Simulation summary

r2SCAN+D3(BJ) gives PF3 (P63) (1 GPa) a volume per atom of 14.8 Å3/atom.
HSE06+D3 predicts that C6H8N10O10 (P-1) (1.5 GPa) has a volume per atom of 9.4 Å3/atom. Experimentally, C6H8N10O10 (P-1) at ambient pressure has a volume of 10.11 Å³/atom (173 K, diffraction).
DFT-r2SCAN predicts that K3Ag2AuAs2 (C2/m) (+2.4% (001) biaxial strain) has a lattice constant a of 10.80 Å, a lattice parameter b of 6.078 Å, a c lattice constant of 7.911 Å, a crystallographic density Dx of 4.969 g/cm³, a mean nearest-neighbour distance of 2.881 Å and a shortest As–neighbor distance in the first coordination shell of 2.512 Å.
DFT-HSE06 predicts that 10H-ZnS (shear strain of +0.75% between the [11-20] and [1-100] directions) has a calculated lowest direct band-gap energy E_dir of 3.396 eV. Experiment gives unstrained ZnS (sphalerite, F-43m) a band gap of 3.6 eV.
SevenNet-l3i5 (machine-learned potential) predicts that CeZnMg (P63/mmc) has a G_Hill of 24.75 GPa, an aggregate Young's modulus Y (VRH) of 61.98 GPa, a C11 of 94.04 GPa, a C12 of 36.99 GPa, a C13 of 20.02 GPa and a C33 of 53.59 GPa.
DFT-PBEsol predicts that LiAlSe2 (R3m) has a formation energy from the elements of -0.93 eV per atom.
DFT (LDA) predicts that hexagonal Li3Sb (P63/mmc) (+2.4% biaxial strain in the (0001) plane) has a calculated energy gap of 0.49 eV. Experiment gives Li3Sb (hexagonal, P63/mmc) a band gap of 1.0 eV (n-type photocathode).
DFT-r2SCAN predicts that Ta6FeP2 (P-62m) (+2.25% shear strain between [1-100] and [11-20]) has an electronic DOS in a window of about ±0.2 eV centered on the Fermi energy of 0.652 states/eV per atom, an energy relative to the unstrained structure of 2.550 meV atom⁻¹ and a σ_shear of 2.334 GPa.
DFT-HSE06 predicts that a sheet of GaB3N2P2 (-2% uniaxial strain in its plane, at right angles to a shortest lattice vector) has an energy relative to the unstrained structure of 5.160 meV atom⁻¹ and a 2D uniaxial stress σ (positive in tension) of -4.159 N/m.
rVV10+U gives fluorite NpO2 a magnetic moment of 1.00 μ_B/atom.
PET-MAD-S 1.6 (machine-learned potential) gives Au2ZnSiS2Te2 (C2) a formation energy from the elements of -0.29 eV per atom.
DFT-HSE06 gives wolframite-type NiWO4 (+1.5% uniaxial deformation along [010]) a max. atomic spin moment ms of 1.743 μB, an energy relative to the unstrained structure of 1.290 meV atom⁻¹ and a uniaxial tensile stress (negative in compression) of 2.695 GPa. Measurements on unstrained NiWO4 (P2/c) find an ordered moment of 2.25 μB (single crystal, for Ni, single-crystal neutron diffraction).
BEEF-vdW predicts that A15 V3Sn (Pm-3n) (-2.4% uniaxial deformation along [111]) has a volume per atom of 15.3 Å3/atom. In experiments on unstrained V3Sn (Pm-3n), the volume is 15.23 Å³/atom (diffraction).
PET-OMat-S (machine-learned potential) gives Ta2Ni5Pd5 (Pmmm) a G_Hill of 79.23 GPa, an aggregate Young's modulus Y (VRH) of 208.4 GPa, a Poisson's ratio (Voigt–Reuss–Hill average) of 0.315, a longitudinal sound velocity vl (polycrystalline) of 4.963 km s⁻¹, a transverse sound velocity vt of the polycrystalline aggregate of 2.577 km s⁻¹ and a Debye temperature from elastic constants of 358.2 K.
DFT-PBEsol predicts that CoFe3Ni4 (P4/mmm) has a volume per atom of 10.7 Å3/atom.
DFT (LDA) predicts that Tl2PdO2 (Immm) (remark: doubtful: it includes the strain energy of another functional's geometry) has a formation energy from the elements of -0.60 eV per atom.
r2SCAN+rVV10 predicts that WMoS4 (Cm) (remark: doubtful: it includes the strain energy of another functional's geometry) has a formation energy from the elements of -1.02 eV per atom.
DFT-PBEsol gives C13H11Br2N2Sb (Cm) a low-frequency dielectric constant of 5.1.
EAM (force field) predicts that MgCu5 (P-62m) has a volume per atom of 14.1 Å3/atom.
DFT-HSE06 gives CdZn7O8 (P3m1) (-1% biaxial strain in the (11-20) plane) an ε⊥ (normal to the (11-20) plane) of 1.112 %.
DFT-HSE06 gives Sr2AlTaO6 (P4/mmm) (started as P4/mmm (form 1)) a formation energy from the elements of -3.16 eV per atom.
DFT-r2SCAN gives BaCuBiS3 (P21/m) a volume per atom of 25.3 Å3/atom.
rVV10 gives C4H8N2S4 (C2/m) a hole eff. mass (directional harmonic avg.) of 0.959 m₀.
Stillinger-Weber (force field) gives Hg3Zn2S5 (Cm) a lowest zone-centre optic mode frequency (negative when imaginary) of 56.45 cm-1.
DFT-HSE06 gives HfNi3 (Pmmn) (same cell size and shape as NbNi3) an electronic DOS in a window of about ±0.2 eV centered on the Fermi energy of 0.297 states/eV per atom.
vdW-DF-cx gives Hg3Zn3SSe5 (P3m1) a volume per atom of 26.1 Å3/atom.
r2SCAN-L gives CuVO3 (Im-3) (+0.8% (111) biaxial strain) an electronic DOS in a window of about ±0.4 eV centered on the Fermi energy of 0.559 states/eV per atom.
DFT-PBEsol predicts that Y4AuAsSe2 (P2/m) (+0.8% uniaxial deformation along [010]) has a volume per atom of 23.8 Å3/atom.
DFT-PBEsol predicts that CdZrN2 (P3m1) has a lowest zone-centre optic mode frequency (negative when imaginary) of 72.23 cm-1.
SevenNet-0 (machine-learned potential) predicts that YScAu2Cd2 (P4/mmm) (-1.5% (110) biaxial strain) has an energy relative to the unstrained structure of 4.053 meV atom⁻¹ and a mean biaxial stress (tension positive) of -2.087 GPa.
DFT-PBEsol gives FePd8Cu2 (C2/m) (-2% (001) biaxial strain) an electronic DOS in a window of about ±0.4 eV centered on the Fermi energy of 0.981 states/eV per atom, a spin polarisation in the vicinity of the Fermi level of -16.78 %, a max. atomic spin moment ms of 3.321 μB, an energy relative to the unstrained structure of 10.20 meV atom⁻¹ and a mean biaxial stress (tension positive) of -6.080 GPa.
DFT-HSE06 gives NaCl-type GaTe a volume per atom of 25.0 Å3/atom. As measured, GaTe (C2/m) has a volume of 29.94 Å³/atom (diffraction).